Calculated properties

We ran r2SCAN on Co1 Cu2 I4 (No. 42) (biaxial ε_∥ = +0.75%, (001) plane) and found that its computed band gap is 0.9 eV.
We ran HSE06 on Hf5 Se2 Te6 (No. 12) and found that its computed band gap is 0.0 eV.
We ran HSE06 on Ba3Cu (Cmmm) (on the lattice of Ba3Ni) and found that its computed band gap is 0.0 eV.
When Cu12 Fe1 In3 (No. 123) is calculated with HSE12s, the computed band gap is 0.0 eV.
When WMoSSe3 (Pm) (+1.6% uniaxial strain along [010]) is calculated with PBE0@PBE, the computed band gap is 2.0 eV.
When TlSe-type InGaTe2 (I4/mcm) (+3% uniaxial strain along [100]) is calculated with GW (G0W0@r2SCAN) (remark: doubtful), the computed band gap is 0.5 eV.
We ran r2SCAN on Al1 Nb1 Ni2 (No. 123) and found that its computed band gap is 0.0 eV. Measurements on Al1 Nb1 Ni2 (Fm-3m) find a band gap of 0 eV (a metal, no gap).
We ran GW (G0W0@r2SCAN) on Cl6 Cu2 In1 Tl1 (No. 148) (-2.25% uniaxial deformation along [11-20]) and found that its computed band gap is 2.7 eV.
When MgSn3S4 (R-3m) is calculated with LAK (remark: doubtful: so small a gap may close between the k-points), the computed band gap is 0.1 eV.
When ordered Hf0.8Ti0.2S0.2Se1.8 (No. 156) is calculated with HSE06, the computed band gap is 0.8 eV.
When In1 Pt1 Si1 (No. 129) (+1.5% uniaxial deformation along [110]) is calculated with HSE06, the computed band gap is 0.0 eV.
When Co1 Se8 V4 (No. 12) (using the Ti4CoSe8 cell parameters) is calculated with PBEsol, the computed band gap is 0.0 eV.
We ran HSE12 on C4 N5 O3 (No. 2) (P = 4.5 GPa) and found that its computed band gap is 0.0 eV.
We ran LDA on RuCuPtAl (F-43m) and found that its computed band gap is 0.0 eV.
When Y2Se3 (P-3m1) (+1.5% shear strain between [1-100] and [0001]) is calculated with LDA, the computed band gap is 1.0 eV.
We ran HSE06 on Ag1 Al5 Cu4 (No. 123) (+2.4% uniaxial deformation along [110]) and found that its computed band gap is 0.0 eV.